With GGA-PBEsol, we obtain for InAlAsP (Pmmn) (remark: doubtful: the cells may differ in a second way, such as a distortion that only some of them made, so their differences needn't come from the stated change) a DOS near E_F (about ±0.2 eV) of 0.485 states/eV per atom.
With HSEsol+SOC, we obtain for AuCuBa4 (P2/m) (remark: doubtful: it includes the strain energy of another functional's geometry) a ΔE_mix vs. I4/mmm Ba2Cu and I4/mmm Ba2Au of -4.535 meV per atom.
Calculations on zinc metasilicate (Amm2) with r²SCAN yield a theoretical bandgap energy of 3.52 eV.
Calculations on Tl2ICl (Amm2) ((001) biaxial strain, ε = -0.5%) with rVV10 yield an atomic volume of 35.5 A^3/atom.
Calculations on AlAu2Ag (Cm) with GGA-PBEsol (remark: doubtful: it relaxed to a cell whose proportions differ from the given one's by over 8%; without LO-TO splitting) yield a highest Γ-point phonon frequency of 217 cm⁻¹.
With GGA-PBEsol, we obtain for cubic lutetium dihydride (under +4.5% shear between [001] and [110]) a theoretical bandgap energy of 0.00 eV. In the lab, unstrained LuH2 (Fm-3m) shows a band gap of 0 eV (a metal, no gap).
With AM05, we obtain for NbTiO4 (Cmmm) a DOS near E_F (about ±0.4 eV) of 0.523 states/eV per atom.
With PET-OMAD-S (machine-learned potential), we obtain for Hg2Cd2SeTe3 (R3m) (remark: without LO-TO splitting) a highest Γ-point phonon frequency of 176 cm⁻¹.